CaScPt2Ga2 (space group P-3m1, trigonal)
functional: PET-MAD-S 1.6 (machine-learned potential)
remark: without LO-TO splitting
highest optical phonon frequency at Γ: 230 cm⁻¹

BaAgInGa2 (space group Imm2)
functional: r²SCAN-L
calculated E_gap: 0.00 eV

Sc2HfTaO (space group P4/mmm, tetragonal)
functional: CHGNet 0.3.0 (machine-learned potential)
K0: 83 GPa

PoCl (space group C2/m, monoclinic)
functional: rVV10
remark: doubtful: the gap is so narrow that the bands may be inverted
electron band mass: 0.18 m_0

CaZnO2 (space group P-4m2, tetragonal)
functional: r²SCAN
mass per unit volume: 4.406 g cm⁻³
⟨dNN⟩: 2.067 angstrom
a: 3.842 angstrom
c lattice constant: 3.510 angstrom
avg. NN distance at the Ca site (4 neighbors): 2.258 angstrom

LaAuSi (space group Pmma)
functional: optPBE-vdW
DOS within ~0.2 eV of EF: 0.636 states/eV per atom

Sc7AlN8 (space group I4/mmm)
functional: SevenNet-l3i5+D3(BJ) (machine-learned potential)
formation energy per atom: -1.98 eV atom⁻¹

LiO (space group P-62m, hexagonal), uniaxial ε_[1-100] = +3%, ε⊥ = 0
functional: HSE06+BSE
binding energy of the lowest Q = 0 exciton: 3.285 eV

ZnAu2Al (space group P4/mmm, tetragonal)
functional: HSE
remark: without LO-TO splitting
highest optical phonon frequency at Γ: 215 cm⁻¹

Sn3PtS4Se4 (space group P3m1, trigonal)
functional: DD-r²SCANH
calculated E_gap: 1.84 eV

ScBiO4 (space group C2/c, monoclinic), constrained to the YBiO4 lattice
functional: HSE
calculated Eg (direct): 2.208 eV

ZnV2O6 (space group Amm2, orthorhombic)
functional: DD-r²SCANH
calculated Eg (direct): 4.523 eV
measured: ZnV2O6 (C2/m): smallest direct gap 2.6 eV (powder, diffuse reflectance)

CsCl-type CsI (space group Pm-3m, cubic), P = 1 GPa
functional: HSE06+BSE
index of refraction at 589 nm (excitons included): 2.046
measured: CsI (Pm-3m) at ambient pressure: refractive index 1.75 (infrared window material)

Sn3Pb3S2Se4 (space group C2, monoclinic)
functional: r²SCAN
lowest zone-center optical phonon frequency (negative if imaginary): -37.51 cm⁻¹

MgGeN2 (space group I-42d, tetragonal)
functional: WC
remark: doubtful: it includes the strain energy of another functional's geometry
formation energy per atom: -0.64 eV atom⁻¹

InAl3P2Sb2 (space group C2, monoclinic)
functional: r²SCAN
lowest zone-center optical phonon frequency (negative if imaginary): 75.48 cm⁻¹